Simulation summary

Q: What does PET-OMat-S (machine-learned potential) give for ordered Hf0.75Zr0.25N in Pm-3m?
A: The bulk modulus is 252 GPa.

Q: What does EAM (force field) give for Co10Pt5Ni in Pm?
A: The bulk modulus is 215 GPa.

Q: What does SevenNet-0 (machine-learned potential) give for PtPdFe2 in C2/m?
A: The bulk modulus is 176 GPa.

Q: What does DFT (PBE) give for Ga6Sb5Bi in P-4m2?
A: The bulk modulus is 43 GPa.

Q: What does PBE+D3(BJ) give for 1T-HfSe2 in P-3m1?
A: The bulk modulus is 37 GPa.

Q: What does DFT (LDA) give for ordered In0.5Ga0.5S in R3m?
A: The bulk modulus is 38 GPa.

Task: estimate the MACE-MPA-0 (machine-learned potential) result for VB2 in P63/mmc.
Answer: bulk modulus 313 GPa
Measurements on VB2 (P6/mmm) find a bulk modulus of 322 GPa.

Task: estimate the TPSS result for aluminum nitride in F-43m.
Answer: bulk modulus 201 GPa
In experiments on AlN (wurtzite, P63mc), the bulk modulus is 220 GPa.

Q: What does GFN1-xTB (tight binding) give for rock-salt AlAs in Fm-3m?
A: The bulk modulus is 91 GPa.
Experiment gives AlAs (zincblende, F-43m) a bulk modulus of 74 GPa.

Task: estimate the PBE+D3(BJ) result for MgAuSn in F-43m (keeping the MgCuSn lattice).
Answer: bulk modulus 132 GPa

Q: What does DFT (PBE) give for fluorite-type PtSn2 in Fm-3m?
A: The bulk modulus is 91 GPa.

Task: estimate the DFT (PBE) result for Ga2AlSb3 in Imm2.
Answer: bulk modulus 46 GPa

Q: What does DFT (PBEsol) give for yttrium niobate in P2/c?
A: The bulk modulus is 161 GPa.

Task: estimate the PET-MAD-S 1.6 (machine-learned potential) result for ordered Hf0.5Zr0.5B in Pmc2_1.
Answer: bulk modulus 156 GPa

Task: estimate the DFT (PBEsol) result for AlBN2 in P3m1.
Answer: bulk modulus 253 GPa

Q: What does SevenNet-0 (machine-learned potential) give for Mg3Zr2O7 in Cmc2_1?
A: The bulk modulus is 136 GPa.

Q: What does DFT (r2SCAN) give for ordered In0.75Al0.25N in P3m1?
A: The bulk modulus is 153 GPa.

Q: What does AM05 give for ordered MgZr0.5Ti0.5O3 in P4/mmm?
A: The bulk modulus is 177 GPa.

Task: estimate the EAM (force field) result for Fe2CoNi in P4mm.
Answer: bulk modulus 141 GPa

Task: estimate the PET-MAD-S 1.6 (machine-learned potential) result for Y2Sc5N7 in R-3m.
Answer: bulk modulus 174 GPa

Task: estimate the PET-OMAD-S+D3(BJ) (machine-learned potential) result for BiSbSe2Te in R3m.
Answer: bulk modulus 48 GPa
In the lab, BiSbSe2Te (alloy, R-3m) shows a bulk modulus of 46.5 GPa (high-pressure X-ray diffraction).

Task: estimate the MACE-MPA-0+D3(BJ) (machine-learned potential) result for TlNbC2 in P6_3mc.
Answer: bulk modulus 73 GPa

Task: estimate the SevenNet-l3i5 (machine-learned potential) result for magnesium metastannate in R32 (keeping the CdSnO3 lattice).
Answer: bulk modulus 73 GPa

Task: estimate the PET-MAD-S 1.6+D3(BJ) (machine-learned potential) result for BiAsSeTe2 in R3m.
Answer: bulk modulus 33 GPa

Task: estimate the DFT (PBEsol) result for Cd3Sb2 in Pn-3m.
Answer: bulk modulus 43 GPa

Task: estimate the WC result for palladium(II) selenide in Fm-3m.
Answer: bulk modulus 128 GPa

Task: estimate the PET-OMAD-S (machine-learned potential) result for GaB4As5 in Cm.
Answer: bulk modulus 115 GPa

Task: estimate the RPBE result for ordered Cd0.25Hg0.75Se0.25Te0.75 in Pmm2.
Answer: bulk modulus 33 GPa

Q: What does PET-OMat-S (machine-learned potential) give for ZrGeN2 in R-3m?
A: The bulk modulus is 138 GPa.

Task: estimate the r2SCAN+rVV10 result for herzenbergite (tin monosulfide).
Answer: bulk modulus 33 GPa
Measurements on it find a bulk modulus of 36.6 GPa (synchrotron powder XRD under pressure).

Q: What does PET-OMat-S (machine-learned potential) give for YGa2 in P6/mmm?
A: The bulk modulus is 67 GPa.

Task: estimate the SevenNet-0 (machine-learned potential) result for ordered Hf0.5Ti0.5N in Cm.
Answer: bulk modulus 286 GPa